Simulation summary

| compound | symmetry | system | functional | remark | result | measured |
|---|---|---|---|---|---|---|
| TiGeO4(001) surface | P21/c | 4.9 Å slab | DFT (PBEsol) | - | ionization energy 7.11 eV | - |
| Ga2S2Te | I41md | - | HSEsol | - | computed widest band gap in the vicinity of the Fermi level 3.009 eV; computed electronic gap between occupied and empty levels 3.009 eV | - |
| rhombohedral SmOF(0001) surface | - | 6.4 Å slab | r2SCAN+SOC | doubtful: it includes the strain energy of another functional's geometry | surface energy γ 1.21 J/m^2 | - |
| CrFeSb4 | P2/m | (110) surface, 5.5 Å film | DFT (PBEsol) | - | work function φ 4.26 eV | - |
| Mo2Co5Rh | Amm2 | - | DFT (PBEsol) | - | mean atomic volume 11.6 A^3/atom | - |
| NaTmS2 | R-3m | - | DFT (PBEsol) | - | unit-cell parameter a 3.908 Å; unit-cell parameter c 19.60 Å | a = 3.916, c = 19.767 Å (293 K, diffraction) |
| Ni6Zn2N(111) surface | Fm-3m | 4.2 Å slab | r2SCAN meta-GGA | - | nearest-neighbor distance averaged over all atoms 2.007 Å; distance between the top and bottom atomic planes of the slab 2.467 Å; minimum distance between any two atoms 1.846 Å | - |
| CoAl4 | I4/mmm | neutral C interstitial, 25-atom cell | MGGAC | - | electronic DOS in a window of about ±0.4 eV centered on the Fermi energy 0.343 states/eV per atom | - |
| PdAu2Cu2Zn2 | C2/m | - | r2SCAN meta-GGA | - | computed E_g 0.00 eV | - |
| NiAuSn2(100) surface | Pmmn | 3.8 Å slab | SevenNet-l3i5 (machine-learned potential) | - | surface energy γ 0.57 J/m^2 | - |
| CrMo3Fe16Rh4 | P-43m | - | DFT (PBEsol) | doubtful | mean atomic volume 11.7 A^3/atom | - |
| TiSiSb(100) surface | P4/nmm | 7.2 Å slab | HSE06 hybrid DFT | - | electronic DOS in a window of about ±0.2 eV centered on the Fermi energy 0.493 states/eV per atom | - |
| AuSn4 | - | thin film exposing the (010) face, ≈12 Å thick, Sn → Sb substitution at the outermost Sn sites | DFT (PBEsol) | - | work function φ 4.44 eV | - |
| Sc3Ni7P4 | C2/m | neutral V_Ni defect (site 1 of 4), 28-atom host supercell | r2SCAN meta-GGA | - | electronic DOS in a window of about ±0.4 eV centered on the Fermi energy 0.578 states/eV per atom | - |
| Au3In2Sn(010) surface | P21/m | 3.8 Å slab | rev-vdW-DF2 | - | work function φ 4.31 eV | - |
| Ag4Cu3(001) surface | C2/m | 15.1 Å slab | r2SCAN meta-GGA | - | work function φ 4.15 eV | - |
| Pt2AgB | P21/m | - | PET-OMat-S (machine-learned potential) | without LO-TO splitting | highest Γ-point phonon frequency 576 cm⁻¹ | - |
| L12 FePd3 | - | Au_Pd defect, substituted fraction x = 1/24 | DFT (PBEsol) | doubtful | total spin magnetic moment of the cell 33.37 Bohr magnetons | - |
| In2PbMnCl6 | R-3 | neutral V_In defect, 30-atom host supercell | MS0 | - | total spin magnetic moment of the cell 14 Bohr magnetons; largest single-site spin moment (m_max) 4.456 Bohr magnetons | - |
| Hf2SnSe6 | C2/m | isolated sheet, 2L | HSE06+D3 | - | energy of cleavage 0.24 J/m^2 | - |
| HfCo2Al5 | I4/mmm | Au_Co defect, substituted fraction x = 1/8 | HSE03 | - | electronic DOS in a window of about ±0.4 eV centered on the Fermi energy 0.285 states/eV per atom | - |
| SrLa5Ag6 | Cmmm | - | DFT (PBEsol) | - | lowest optical phonon frequency at Γ (imaginary shown as negative) 18.51 cm⁻¹ | - |
| WRh5 | P-62m | - | r2SCAN meta-GGA | - | unit-cell parameter a 4.718 Å; unit-cell parameter c 4.342 Å; volumetric mass density 13.85 g/cc; nearest-neighbor distance averaged over all atoms 2.680 Å; minimum distance between any two atoms 2.678 Å | - |
| LiNbO3-type LiReO3 | - | - | r2SCAN meta-GGA | - | unit-cell parameter a 5.065 Å; unit-cell parameter c 13.47 Å | a = 5.092, c = 13.403 Å (LiNbO3 type, neutron powder diffraction) |
| B2 PdAl | - | - | DFT (PBEsol) | doubtful | electronic DOS in a window of about ±0.4 eV centered on the Fermi energy 0.339 states/eV per atom | - |
| ZrTi2H4 | Fd-3m | W_Ti defect, substituted fraction x = 1/16 | vdW-DF3-opt1 | doubtful: it includes the strain energy of another functional's geometry | ΔE_sub 1.27 eV | - |
| Pd2InAl | - | (110) film, about 9 Å thick, with Zn for the outermost Al | DFT (PBEsol) | - | work function φ 4.68 eV | - |
| Ca2Pd3Al4Ge | P-4m2 | - | DFT-LDA | - | electronic DOS in a window of about ±0.4 eV centered on the Fermi energy 0.463 states/eV per atom | - |
| MgSbSe2I(010) surface | C2/m | 6.1 Å slab | r2SCAN meta-GGA | - | surface energy γ 0.52 J/m^2 | - |
| full-Heusler CrCo2Ge | - | - | DFT (PBEsol) | - | electronic DOS in a window of about ±0.2 eV centered on the Fermi energy 0.614 states/eV per atom; average v_F 1.930 10⁵ m/s; spin polarisation near the Fermi level 98.52 %; largest single-site spin moment (m_max) 2.051 Bohr magnetons | - |
| Ca2YAl9 | R-3m | - | r2SCAN meta-GGA | doubtful | electronic DOS in a window of about ±0.4 eV centered on the Fermi energy 0.374 states/eV per atom | - |
| PdV2S2Se4 | C2/m | isolated sheet, 2L | DFT-LDA | - | electronic DOS in a window of about ±0.2 eV centered on the Fermi energy 0.290 states/eV per atom | - |